Simulation summary

## NbMo4 in Fmmm, #69
PET-OMat-S (machine-learned potential) results
volume: 16 Å³/atom

## NbWSSe3 in P3m1, #156
rVV10 results
volume: 21 Å³/atom

## Nd3SrN in Pm-3m
DFT-PBEsol results
volume: 26 Å³/atom

## Mn3Sn in P4mm
DFT (r2SCAN) results
volume: 16 Å³/atom
lab value: Mn3Sn (P63/mmc): volume 15.77 Å³/atom (diffraction)

## ordered Ga0.25Al0.75N in R3m, #160
r²SCAN+D3(BJ) results
volume: 11 Å³/atom

## ordered HfSi0.75Ge0.25 in Pmm2, #25
DFT-PBEsol results
volume: 20 Å³/atom

## TaRh3 in P6_3/mmc, #194
DFT-PBEsol results
volume: 14 Å³/atom
lab value: TaRh3 (Pm-3m): volume 14.38 Å³/atom (diffraction)

## Hg3GeO4 in P1, #1
r²SCAN+D3(BJ) results
volume: 17 Å³/atom

## Zn2Hg4Se5Te in P3m1
PET-OMAD-S (machine-learned potential) results
volume: 27 Å³/atom

## Ag2CuVTe4 in P-42m, #111
hybrid DFT (HSE06) results
volume: 31 Å³/atom

## Y4N2S2Se in C2/m, #12
hybrid DFT (HSE06) results
volume: 22 Å³/atom

## HfTiOS in P6_3mc, #186
mBEEF results
volume: 13 Å³/atom

## Rb2KTcO4 in I-4, #82, under 10 GPa
DFT-PBEsol results
volume: 16 Å³/atom

## CsZnSbCl6 in P312, #149
DFT (r2SCAN) results
volume: 34 Å³/atom

## wurtzite SiGe in P63mc
PET-MAD-S 1.6 (machine-learned potential) results
volume: 21 Å³/atom

## ordered Rb0.8Cs0.2H in R-3m, #166
TM results
volume: 27 Å³/atom